Formula & Space group & System & Functional & Remark & Result & lab value \\
\hline
tetragonal HfGeO$_{4}$ & No. 115 & - & PBE0 & - & computed direct gap E$_{g}$,dir 3.316 eV & - \\
orthorhombic HfRuGe & No. 62 & (100) biaxial strain, ε$_{∥}$ = +1%, ε$_{⊥}$ = 0 & HSE06 & - & computed electronic band gap 0.0 eV & - \\
trigonal NbMo$_{3}$CN$_{3}$ & No. 156 & - & LDA & - & average DOS within approximately ±0.2 eV of the Fermi level 0.346 states/eV per atom & - \\
trigonal HfZrVSe$_{6}$ & No. 156 & - & PET-OMat-S (machine-learned potential) & - & formation enthalpy -0.8 eV atom⁻¹ & - \\
monoclinic ZrTiSe$_{3}$Te & No. 8 & (100) in-plane biaxial strain of -1% & r²SCAN+rVV10 & - & unit-cell edge length a 14.17 Å; cell length b 3.692 Å; lattice constant c 6.404 Å; density ρ 5.568 g/cm^3; average nearest-neighbor distance 2.618 Å; minimum first-shell distance around Se 2.553 Å & - \\
cubic Mg$_{2}$AlNbO$_{6}$ & No. 225 & - & r²SCANh & - & atomic volume 11 Å^3/atom & - \\
orthorhombic InB$_{6}$N$_{4}$Sb$_{3}$ & No. 44 & - & r2SCAN & - & formation enthalpy 0.6 eV atom⁻¹ & - \\
cubic Mn$_{3}$FeIr$_{12}$ & No. 229 & - & N12 & - & total magnetic moment per atom 0.5 μB/atom & - \\
orthorhombic Cs$_{2}$AuBi & No. 63 & (100) in-plane biaxial strain of -3% & HSE06 & - & atomic volume 43 Å^3/atom & - \\
CaSb & P63/mmc & +4.5% biaxial strain in the (0001) plane & WC & doubtful: the k-mesh, or the interpolation on it, may be too coarse & atomic volume 34 Å^3/atom & - \\
Sc6RuSe2 & P-62m & at 3 GPa & AM05 & - & computed electronic band gap 0.0 eV & - \\
triclinic CsB$_{3}$S$_{5}$ & No. 1 & -3% axial strain in the [100] direction & r2SCAN & doubtful & harmonic average of the effective mass of holes over crystal directions 1.812 m_0 & - \\
tetragonal CeRuBiO & No. 129 & - & PBEsol & - & total magnetic moment per atom 0.2 μB/atom & - \\
monoclinic Y$_{5}$HfN$_{6}$ & No. 12 & - & r²SCAN+D3(BJ)-ATM+SOC & - & computed electronic band gap 0.0 eV & - \\
tetragonal Zr$_{5}$Zn & No. 123 & - & PBEsol & - & lowest q = 0 optical phonon frequency ν$_{opt}$ (minus sign if imaginary) 61.22 cm-1 & - \\
Sr2AuGa & Amm2 & - & MACE-MPA-0 (machine-learned potential) & doubtful: it relaxed to a cell whose proportions differ from the given one's by over 8% & atomic volume 31 Å^3/atom & - \\
BeSnPSb & Cc & on the lattice of BeSnPAs & PBEsol & - & average DOS within approximately ±0.2 eV of the Fermi level 0.041 states/eV per atom; arithmetic mean of the Voigt and Reuss shear moduli 41.58 GPa; VRH-averaged elastic modulus E 109.5 GPa; ν$_{H}$ 0.316; longitudinal acoustic velocity (polycrystalline average) 5.240 km s⁻¹; transverse elastic wave velocity in the polycrystal 2.716 km s⁻¹ & - \\
monoclinic C$_{28}$H$_{16}$N$_{2}$ & No. 15 & - & HSE06+D3 & doubtful: two programs disagree under rVV10 & lattice constant c 7.366 Å & a = 11.053, b = 23.965, c = 7.263 Å (190 K, on the paper's own axes) \\
Al3N2As & I-4m2 & - & PBEsol & - & atomic volume 14 Å^3/atom & - \\
tetragonal Nb$_{5}$MnAu$_{4}$ & No. 123 & - & PBEsol & - & lowest q = 0 optical phonon frequency ν$_{opt}$ (minus sign if imaginary) 34.70 cm-1 & - \\
trigonal Sn$_{2}$BO$_{3}$Br & No. 150 & constrained to the Pb$_{2}$BO$_{3}$Br lattice & HSE06 & - & computed direct gap E$_{g}$,dir 3.709 eV; arithmetic mean of the Voigt and Reuss shear moduli 12.24 GPa; VRH-averaged elastic modulus E 31.64 GPa; stiffness matrix element C11 63.10 GPa; stiffness matrix element C12 35.17 GPa; stiffness matrix element C13 7.19 GPa & - \\
monoclinic Cd$_{2}$Sn$_{2}$Sb$_{3}$P & No. 5 & - & PET-MAD-S 1.6 (machine-learned potential) & without LO-TO splitting & top zone-centre optical mode 301 cm-1 & - \\
tetragonal PtPd$_{2}$Au & No. 123 & (001) in-plane biaxial strain of +1% & LDA & - & atomic volume 15 Å^3/atom & - \\
tetragonal Mn$_{2}$FeCoN$_{4}$ & No. 82 & - & SevenNet-0 (machine-learned potential) & - & bulk modulus B 243 GPa & - \\
rhombohedral CdHg$_{3}$S$_{3}$Se & No. 160 & - & WC & doubtful: it includes the strain energy of another functional's geometry & formation enthalpy -0.3 eV atom⁻¹ & - \\
RuCo5 & Cmmm & - & PBEsol & - & atomic volume 11 Å^3/atom & - \\
cubic CdAl$_{7}$ & No. 225 & - & r2SCAN & - & formation enthalpy 0.1 eV atom⁻¹ & - \\
Sn4FeAl2O & P-3m1 & - & HSE06 & - & average DOS within approximately ±0.2 eV of the Fermi level 0.351 states/eV per atom; DOS spin polarization near E$_{F}$ -6.95 %; highest spin moment of any atom 2.755 μ_B & - \\
trigonal WCl$_{6}$ & No. 162 & - & r²SCAN+rVV10 & - & atomic volume 25 Å^3/atom & WCl6 (R-3): volume 25.50 Å³/atom (diffraction) \\
MgHgZnTe3 & Imm2 & +1.8% shear strain between [010] and [001] & MS-B86bl & - & electron effective mass m* 0.08 m_0 & - \\
SbGaCl6 & R-3 & - & PBEsol & - & electron effective mass m* 0.96 m_0 & - \\
tetragonal Ag$_{5}$FCl$_{4}$ & No. 139 & - & PBE0 & - & computed direct gap E$_{g}$,dir 3.380 eV & - \\